Simulation summary

crystal & symmetry & system & functional & remark & result & experimental value \\
\hline
tetragonal AgAuZr6(100) surface & I4/mmm & slab thickness = 11.2 Å & HSE06 & - & E_vac − E_F 3.82 eV & - \\
tetragonal MgPt6Sn & P4/mmm & neutral tin monovacancy, supercell size: 32 atoms & PBEsol & - & density of states N(E) averaged over approximately E_F ± 0.4 eV 0.714 states/eV per atom & - \\
triclinic CHf8N5 & P1 & oxygen dopant on a nitrogen site (site 4 of 5), substituted fraction x = 1/10 & LDA & - & density of states N(E) averaged over approximately E_F ± 0.4 eV 0.456 states/eV per atom & - \\
Ge2HfTiO6 & R3m & (11-20) surface, 11.2 Å film & HSE06 & - & theoretical direct band gap 2.466 eV & - \\
rhombohedral Al9Co2Ni4 & R3 & - & PET-OMat-S (machine-learned potential) & - & bulk modulus B_0 133 GPa & - \\
zinc blende TeZn & - & molybdenum dopant on a zinc site, substituted fraction x = 1/16 & HSE06 & - & theoretical occupied-unoccupied gap 1.492 eV & - \\
orthorhombic MgO2Zn(010) surface & Pmc21 & slab thickness = 16.8 Å & rigid-ion Morse (force field) & - & γ_surf 1.22 J/m2 & - \\
monoclinic Au3O6Tl & C2/m & ultrathin sheet, 1L & r²SCAN+rVV10 & - & formation enthalpy -0.26 eV per atom & - \\
Nb4GaC2P & P-6m2 & - & r2SCAN & - & density of states N(E) averaged over approximately E_F ± 0.4 eV 0.366 states/eV per atom & - \\
tetragonal B2IrLa2N2Rh(001) surface & P-4m2 & slab thickness = 15.0 Å & r²SCAN+SOC & - & density of states N(E) averaged over approximately E_F ± 0.2 eV 0.215 states/eV per atom & - \\
6H-SZn & - & arsenic dopant on a zinc site (site 2 of 3), substituted fraction x = 1/24 & MS-PBEl & doubtful: it includes the strain energy of another functional's geometry & substitution energy E_sub 3.84 eV & - \\
tetragonal F4PbPd & I4/mcm & copper dopant on a palladium site, substituted fraction x = 1/4 & HSE06 & - & theoretical widest DOS gap near the Fermi level E_F 3.175 eV; theoretical occupied-unoccupied gap 3.175 eV; total spin moment m_s of the cell 1 Bohr magnetons; maximum site-projected spin moment 0.818 Bohr magnetons & - \\
Ag2Sn & I4/mmm & - & PBEsol & - & atomic volume 19.2 Å³ per atom & - \\
tetragonal Ir4PdY5 & P4/mmm & - & PBEsol & - & density of states N(E) averaged over approximately E_F ± 0.4 eV 0.474 states/eV per atom & - \\
monoclinic MoReSe5TeV & Cm & - & rev-vdW-DF2 & - & CBM effective mass 1.14 m₀ & - \\
monoclinic C4Sc2Ta3 & C2/m & - & PBEsol & - & bulk modulus B_0 217 GPa & - \\
ilmenite-type O3SiZn(11-20) surface & R-3 & slab thickness = 9.5 Å & r²SCAN+D3(BJ)-ATM & - & electron affinity (EA) 3.82 eV & - \\
tetragonal PtRh2S4 & I41/amd & bismuth dopant on a sulfur site, substituted fraction x = 1/16 & r2SCAN & - & lattice parameter a 7.028 Å; lattice constant c 9.969 Å; mean dopant–neighbour distance over the 4 closest atoms 2.665 Å; ΔV_atom/V_atom 2.671 % & - \\
trigonal BGe2Hf6 & P31m & tungsten dopant on a hafnium site (14-fold site), substituted fraction x = 1/18 & r2SCAN & - & substitution energy E_sub 0.42 eV & - \\
Sc3CuZn3Si2 & P31m & neutral Sc vacancy, 27-atom cell & BEEF-vdW & - & density of states N(E) averaged over approximately E_F ± 0.4 eV 0.388 states/eV per atom & - \\
cubic AsMnRu2(110) surface & Fm-3m & slab thickness = 6.3 Å & HSE06 & - & E_vac − E_F 4.31 eV & - \\
CoGe & Pnma & (100) surface, 5.4 Å film & HSE06 & - & theoretical band gap 0.00 eV & bulk CoGe (P213): band gap = 0 eV (metallic, no gap) \\
Ba2AuCu & R3m & (11-20) surface, 6.8 Å film & r2SCAN & - & density of states N(E) averaged over approximately E_F ± 0.2 eV 0.646 states/eV per atom & - \\
cubic CoCuInSc & F-43m & neutral indium on the copper site, supercell size: 32 atoms & BEEF-vdW & doubtful & density of states N(E) averaged over approximately E_F ± 0.4 eV 0.717 states/eV per atom; spin polarization near the Fermi level -13.83 %; total spin moment m_s of the cell 3.914 Bohr magnetons; maximum site-projected spin moment 0.673 Bohr magnetons & - \\